- Ga6Al2NP7 (Pm): GFN1-xTB (tight binding) volume 21.0 A^3/atom
- HgS (P63mc): PBE volume 27.0 A^3/atom [measured: HgS (F-43m): volume = 25.05 Å³/atom (diffraction)]
- AgCuMn2Sb2 (P-4m2), +0.75% (001) biaxial strain: PBEsol volume 17.7 A^3/atom
- MnFeNi6 (P4/mmm), -2.4% biaxial strain in the (110) plane: MEAM (force field) volume 11.0 A^3/atom
- Gd2SeTe (R-3m): SevenNet-l3i5 (machine-learned potential) volume 27.6 A^3/atom
- SrYIr4C4 (F222), external pressure of 2 GPa: PBEsol volume 13.9 A^3/atom
- TaCo2Al (P4/mmm), AFM, alternating (110) planes: PBEsol volume 12.7 A^3/atom
- Al2InGaO6 (R3): PBEsol volume 9.8 A^3/atom
- PdCoOS (R3m), +2.4% uniaxial deformation along [0001]: AM05 volume 12.7 A^3/atom
- Al2NP (Cm): PET-OMAD-S (machine-learned potential) volume 14.8 A^3/atom
- InAl2As3 (P3m1): PET-OMAD-S (machine-learned potential) volume 24.6 A^3/atom
- Al2Ge4O11 (P-1), +0.5% uniaxial deformation along [010]: PET-OMat-S+D3(BJ) (machine-learned potential) volume 14.0 A^3/atom
- RhRu4 (R-3m): PBEsol volume 13.4 A^3/atom
- ScYO3 (R3c): PBE volume 13.0 A^3/atom
- TlNiSb2 (P-4m2): revPBE volume 31.2 A^3/atom
- Sr2TeCl2 (Ibam): PBE volume 40.7 A^3/atom
- Li3PSeS3 (Cm): PBE volume 20.7 A^3/atom
- TaNiSi (F-43m): LAK volume 15.3 A^3/atom
- SiGe (P-6m2), +0.8% (0001) biaxial strain: Tersoff (force field) volume 21.5 A^3/atom
- LiCaAlP2 (Pmmm), -1.5% biaxial strain in the (001) plane: PBE volume 23.9 A^3/atom
- SnGe3 (P-4m2), -1% uniaxial deformation along [110]: PBEsol volume 25.5 A^3/atom
- Ba3HfZrO7 (I4mm): PBEsol volume 15.8 A^3/atom
- SrZrSe3 (P63/mmc), at 1.5 GPa: r2SCAN volume 27.0 A^3/atom
- HfZrO4 (I41/a): PET-OMat-S (machine-learned potential) volume 11.4 A^3/atom
- Ba2ZrTiO6 (Amm2), +0.5% uniaxial deformation along [100]: PBE volume 14.5 A^3/atom
- MgSnS2 (P4mm): rev-vdW-DF2 (remark: doubtful) volume 24.5 A^3/atom
- SnSi5C2Ge4 (Cm): PET-MAD-S 1.6 (machine-learned potential) volume 18.1 A^3/atom
- Zr3Al3C5 (P63/mmc), -3.6% biaxial strain in the (11-20) plane: MS2 volume 11.5 A^3/atom
- NbSiC2 (P63mc), ordered, space group P3m1, 50% unlike pairs: PBEsol volume 12.1 A^3/atom
- half-Heusler MgCuBi (F-43m), +1.5% biaxial strain in the (110) plane: PBEsol volume 21.6 A^3/atom
- ScYN2 (R-3m): SCAN volume 13.0 A^3/atom
- Mg2PbSe2S (Cmc21): PET-OMAD-S (machine-learned potential) volume 28.0 A^3/atom